Calculations on Mn2FePt9 (P-3m1, No. 164) with HSE06 hybrid DFT yield an enthalpy of formation of -0.57 eV per atom.
With DFT-LDA, we obtain for Mn3AuN (P-4m2, No. 115) (remark: doubtful: it includes the strain energy of another functional's geometry) an enthalpy of formation of -0.08 eV per atom.
With SevenNet-0 (machine-learned potential), we obtain for SrAg3Al2 (P6/mmm, No. 191) an enthalpy of formation of -0.27 eV per atom.
With r2SCAN+D3(BJ), we obtain for Cd2SnZnO4 (Imm2) (remark: doubtful: it includes the strain energy of another functional's geometry) an enthalpy of formation of -1.12 eV per atom.
Calculations on W7Si (Fmmm, No. 69) with MACE-MPA-0 (machine-learned potential) yield an enthalpy of formation of 0.10 eV per atom.
Calculations on Pd2Ag (I4/mmm, No. 139) with PET-OMat-S (machine-learned potential) yield an enthalpy of formation of -0.04 eV per atom.
With SevenNet-0 (machine-learned potential), we obtain for Mn4FeIr3 (I4/mmm, No. 139) an enthalpy of formation of -0.13 eV per atom.
With r2SCAN meta-GGA, we obtain for CeNiMg (P-62m, No. 189) an enthalpy of formation of -0.16 eV per atom.
With r2SCAN+rVV10, we obtain for TiO3 (Cmcm, No. 63) (remark: doubtful: it includes the strain energy of another functional's geometry) an enthalpy of formation of -2.39 eV per atom.
Calculations on Ti2InN (R3m, No. 160) with RPA@r2SCAN yield an enthalpy of formation of -1.07 eV per atom.
With r2SCAN meta-GGA, we obtain for Sr2RuS4 (I4/mmm) an enthalpy of formation of -1.34 eV per atom.
Calculations on In5As2Sb3 (R3m, No. 160) with DFT (PBEsol) yield an enthalpy of formation of -0.10 eV per atom.
Calculations on Sc2TaC2 (C2/c, No. 15) with r2SCAN-L (remark: doubtful: it includes the strain energy of another functional's geometry) yield an enthalpy of formation of -0.74 eV per atom.
Calculations on NbRu2Al6 (Fmmm, No. 69) with mBEEF (remark: doubtful) yield an enthalpy of formation of -0.50 eV per atom.
With PET-MAD-S 1.6 (machine-learned potential), we obtain for CaPbTe2 (P4/mmm) an enthalpy of formation of -1.21 eV per atom.
With DFT-LDA, we obtain for Ni3Sn4 (C2/m) (remark: doubtful: it includes the strain energy of another functional's geometry) an enthalpy of formation of -0.20 eV per atom. Measurements on it find a formation enthalpy of -168 kJ/mol, or -0.249 eV/atom (298 K).
Calculations on GaS (Pnnm) (started as Pnnm) with DFT-LDA (remark: doubtful: it includes the strain energy of another functional's geometry) yield an enthalpy of formation of -0.67 eV per atom. As measured, GaS (P63/mmc) has a formation enthalpy of -46.4 kcal/mol (298 K, combustion calorimetry).
With DFT (PBEsol), we obtain for Au6InSn2 (C2/m, No. 12) an enthalpy of formation of -0.11 eV per atom.
With DFT-LDA, we obtain for Ga4NAs2Sb (R3m, No. 160) (remark: doubtful: it includes the strain energy of another functional's geometry) an enthalpy of formation of -0.13 eV per atom.
Calculations on Sr3CaS4 (P4/mmm, No. 123) with DFT-LDA yield an enthalpy of formation of -2.31 eV per atom.
Calculations on Zr5W2 (R-3m, No. 166) with HSE06 hybrid DFT yield an enthalpy of formation of 0.22 eV per atom.
With DFT (PBEsol), we obtain for CoGa3 (P42/mnm, No. 136) an enthalpy of formation of -0.30 eV per atom. As measured, it has a formation enthalpy of -117.6 kJ/mol (powder, 298 K, direct synthesis calorimetry).
With DFT (PBEsol), we obtain for InTlBr6 (R-3, No. 148) an enthalpy of formation of -0.75 eV per atom.
With GAM, we obtain for W2Nb2C3 (C2/m, No. 12) (remark: doubtful: it includes the strain energy of another functional's geometry) an enthalpy of formation of 0.21 eV per atom.
Calculations on Cs2GeTe2 (Ibam, No. 72) with AM05 (remark: doubtful: it includes the strain energy of another functional's geometry) yield an enthalpy of formation of -0.81 eV per atom.
With DFT (PBEsol), we obtain for CdHg4SeTe4 (Imm2, No. 44) an enthalpy of formation of -0.21 eV per atom.
With r2SCAN+D3(BJ)+SOC, we obtain for CIN (R3m) an enthalpy of formation of 0.43 eV per atom. In the lab, it shows a formation enthalpy of 39.71 kcal/mol (298 K).
With r2SCAN meta-GGA, we obtain for Hf2Pt6B (Fm-3m, No. 225) an enthalpy of formation of -0.80 eV per atom.
Calculations on MgCdZn4O6 (P3) with r2SCAN meta-GGA yield an enthalpy of formation of -1.79 eV per atom.
With DFT (PBEsol), we obtain for Ga2AlAs3 (Cm, No. 8) an enthalpy of formation of -0.35 eV per atom.
Calculations on La5Cd2Sn (I4/mcm, No. 140) with r2SCAN+D3(BJ)+SOC yield an enthalpy of formation of -0.45 eV per atom.
Calculations on Pb5GeSe3S3 (P4/mmm, No. 123) with PET-MAD-S 1.6 (machine-learned potential) yield an enthalpy of formation of -0.57 eV per atom.